compound	symmetry	case	expt.	method	remark	net magnetic moment [μB per atom]
NiAu	R-3m	on the lattice of PtAu	-	DFT (PBEsol)	-	0.3
monoclinic FeCoPd4Ni5 intermetallic	Cm	-3% (001) biaxial strain	-	BEEF-vdW	-	0.8
orthorhombic VPd5 intermetallic	Cmmm	(100)-plane biaxial strain: -2.4%, cell clamped out of plane	-	DFT (PBEsol)	-	0.0
full-Heusler ZrCo2Ga	-	-	-	r2SCAN meta-GGA	-	0.3
orthorhombic TaCo6Ti5 intermetallic	Cmmm	-	-	WC	doubtful	0.4
monoclinic hafnium chromium niobium carbide (HfCrNb2C4)	C2/m	alternating spin-up and spin-down (010) planes	-	DFT (PBEsol)	-	0.0
tetragonal Fe2Pd9Cu intermetallic	P4/mmm	-	-	DFT-LDA	-	0.7
TaTiMn4B2	Amm2	+2.4% uniaxial strain along [100]	-	DFT (PBEsol)	-	0.1
tetragonal CrFe2Co intermetallic	I-4m2	-	-	optB86b-vdW	-	0.2
VGa4	Im-3m	-	-	DFT-LDA	-	0.1
orthorhombic Co2Ag3Ru3 intermetallic	Amm2	-	-	SCAN+rVV10	-	0.7
Hf2MnNi2	Immm	-	-	DFT (PBEsol)	-	0.5
Ba2Al3FeO8	P3	-	-	OFR2	-	0.4
orthorhombic Sc6IrCo5 intermetallic	Cmmm	ε_[001] = +4.5%, uniaxial	-	DFT (PBEsol)	-	0.0
rhombohedral manganese zinc telluride (MnZn3Te4)	R3m	120° spiral spin structure	-	DFT (PBEsol)	-	0.0
L10 NiFe	-	+2.25% axial strain along [110] at fixed cross-section	unstrained Fe0.5Ni0.5 (alloy, Fm-3m): saturation moment per atom 1.69 μB (experimental value quoted from Swartzendruber et al.)	LDA (VWN)	-	1.6
tetragonal RaCr2Bi2 intermetallic	I4/mmm	-1% (110) biaxial strain	-	r2SCAN meta-GGA	-	0.0
Pt4Co4Ga	I4/mmm	-	-	HSE06 hybrid DFT	-	1.0
rhombohedral MnB2GeO6	R-3	in the ferromagnetic phase	-	optB88-vdW	-	0.5
tetragonal CoCuAl2 intermetallic	P4/mmm	at the lattice parameters of RuCuAl2	-	DFT (PBEsol)	-	0.1
orthorhombic potassium uranium copper telluride (KUCuTe3)	Cmcm	-	-	PBEsol+SOC	-	0.3
cubic VIrCoGa intermetallic	F-43m	-	-	r2SCAN meta-GGA	-	0.5
rhombohedral lanthanum copper fluoride (LaCuF6)	R-3m	-	-	MS-PBEl	-	0.2
monoclinic nickel vanadium oxide (Ni2V2O7)	C2/c	-	-	HSE12s	not the ground state	0.4
monoclinic manganese iridium oxide (MnIrO4)	C2/m	-	-	rVV10	-	0.4
U2NBiTe2	P-4m2	-	-	SOGGA	-	0.8
trigonal Co3NiAl4 intermetallic	P3m1	-	-	HSE06 hybrid DFT	-	0.7
tetragonal CrMnNi6 intermetallic	P4/mmm	-	-	TPSS	-	0.8
anti-ThCr2Si2-type Gd2BiO2	-	strained +4.5% in shear between [001] and [100]	-	DFT (PBEsol)	-	2.8
orthorhombic AgAu2Fe4 intermetallic	Cmmm	-	-	r2SCAN meta-GGA	-	1.6
cubic MoCo4Pt intermetallic	F-43m	(001)-plane biaxial strain: +3%, cell clamped out of plane	-	DFT (PBEsol)	doubtful	0.7
rhombohedral CrAs2Se6	R3	(0001)-plane biaxial strain: +2.4%, cell clamped out of plane	-	HSEsol	-	0.2